Simulation summary

Measurements on GaAgSe2 (I-42d) find a formation enthalpy of -239.4 kJ/mol (298 K, EMF). When GaAgSe2 (space group P-4m2) is calculated with DFT-PBEsol, the formation energy is -0.4 eV/atom. When In6AuCuPd8 (space group I4/mmm) is calculated with DFT-r2SCAN, the formation energy is -0.5 eV/atom. We ran DFT-r2SCAN on Li2BaSiO4 (space group I-42m) and found that its formation energy is -2.9 eV/atom. We ran PET-OMat-S (machine-learned potential) on CoTe5 (space group Cmmm) and found that its volume is 30 Å3/atom. When V2NbIr3 (space group P4/mmm) is calculated with vdW-DF-C09, the volume is 14 Å3/atom. When Pt5Co2Fe (space group Cmmm) is calculated with EAM (force field), the min. optical phonon freq. at Γ (imag. as negative) is 61.43 cm-1. We ran DFT-HSE06 on BaTi2GaO6 (space group Cm) and found that its highest spin moment of any atom is 0.869 μB. In experiments on Ni3Mg2Si (R-3m), a = 5.004, c = 11.089 Å. We ran DFT-r2SCAN on Ni3Mg2Si Laves phase and found that its a is 4.946 Å, its cell parameter along the c axis is 10.96 Å, its mass per unit volume is 5.422 g cm⁻³, its nearest-neighbor distance averaged over all atoms is 2.442 Å, its min. Ni–1NN distance is 2.319 Å and its distance from nickel to the furthest atom in its first coordination sphere is 2.830 Å. We ran r2SCAN+SOC on La2Rh4FeBi3 (space group P-4m2) (remark: not the ground state) and found that its DOS within ~0.2 eV of EF is 0.623 states/eV per atom, its highest spin moment of any atom is 3.189 μB and its largest orbital moment magnitude on any atom is 0.080 μB. We ran RPA@PBEsol on Co2PtMn (space group P4/mmm) (remark: doubtful: it includes the strain energy of another functional's geometry) and found that its formation energy is -0.1 eV/atom. When Cu5Ti (space group F-43m) is calculated with DFT-PBEsol, the Poisson's ratio (Hill) is 0.311, the vL (polycrystal) is 5.569 km s⁻¹, the aggregate shear-wave velocity VS is 2.915 km s⁻¹ and the θD from elastic constants is 420.1 K. We ran PET-OMAD-S+D3(BJ) (machine-learned potential) on AlInNa2Se4 (space group I-4) (remark: doubtful: it relaxed to a cell whose proportions differ from the given one's by over 8%) and found that its volume is 26 Å3/atom. When C10H7N3 (space group P-1) (-1.2% biaxial strain in the (010) plane) is calculated with rVV10 (remark: doubtful), the hole effective mass (harmonic mean over directions) is 8.204 mₑ. We ran DFT-PBEsol on NiFeSe2 (space group Pnnm) and found that its formation energy is -0.2 eV/atom. We ran MS-PBEl on Pd2Nb (space group Immm) and found that its formation energy is -0.5 eV/atom. We ran HSE06+D3(BJ) on C4H5NO4Se (space group P-1) (+2.4% uniaxial strain along [010], other dimensions held) and found that its theoretical lowest direct bandgap is 4.815 eV, its energy relative to the unstrained structure is 0.177 meV per atom and its uniaxial stress (tension positive) is 0.353 GPa.